Within GGA-PBE, hcp Y (space group P63/mmc) is found to have a volume of 33 Å^3/atom. In experiments on it, the volume is 33.18 Å³/atom (diffraction).
Nb2 W3 (space group R3̄m) was studied in GGA-PBEsol, where its volume equals 16 Å^3/atom.
Within vdW-DF-cx, B1 barium sulfide ((110) plane strained biaxially by -1.6%) is found to have a volume of 32 Å^3/atom. When unstrained BaS (Fm-3m) is measured, the volume is 32.58 Å³/atom (diffraction).
Within GGA-PBE, Al3Ag (space group P4/mmm) is found to have a volume of 17 Å^3/atom.
C2 Si1 Ti1 (space group R3m) was studied in GGA-PBE, where its volume equals 12 Å^3/atom.
Within r²SCAN, O2 Sn1 Zn1 (space group I4̄2d) is found to have a volume of 15 Å^3/atom.
γ-molybdenum monocarbide (at 15 GPa) was studied in GGA-PBEsol, where its volume equals 10 Å^3/atom.
Within r²SCAN, T2-MgAl₂C₂ is found to have a volume of 11 Å^3/atom. When it is measured, the volume is 11.49 Å³/atom (298 K, diffraction).
SiGe (space group P-6m2) (+1.2% biaxial strain in the (0001) plane) was studied in GGA-PBEsol, where its volume equals 22 Å^3/atom.
cubic BAs (space group F-43m) (+1.5% biaxial strain in the (001) plane) was studied in PET-OMat-S+D3(BJ) (machine-learned potential), where its volume equals 14 Å^3/atom. Measurements on unstrained BAs (F-43m) find a volume of 13.63 Å³/atom (diffraction).
rock-salt zinc sulfide (space group Fm3̄m) was studied in PET-MAD-S 1.6 (machine-learned potential), where its volume equals 16 Å^3/atom. Experiment gives ZnS (8-layer polytype, P63mc) a volume of 19.71 Å³/atom (diffraction).
Within PET-OMAD-S (machine-learned potential), KYS2 (space group R-3m) is found to have a volume of 25 Å^3/atom. In experiments on it, the volume is 25.54 Å³/atom (293 K, diffraction).
Heusler LiRhGa₂ was studied in revTPSS, where its volume equals 13 Å^3/atom. Experimentally, it has a volume of 13.55 Å³/atom (diffraction).
Within PET-OMAD-S (machine-learned potential), Ba1 Li3 (space group Fm3̄m) is found to have a volume of 32 Å^3/atom.
Within PET-MAD-S 1.6 (machine-learned potential), ringwoodite (magnesium orthosilicate) ((001) plane strained biaxially by +1.6%) is found to have a volume of 10 Å^3/atom. Experimentally, unstrained Mg2SiO4 (Fd-3m) has a volume of 9.36 Å³/atom (diffraction).
NaCl-type calcium selenide ((001) plane strained biaxially by -1.2%) was studied in LDA, where its volume equals 24 Å^3/atom.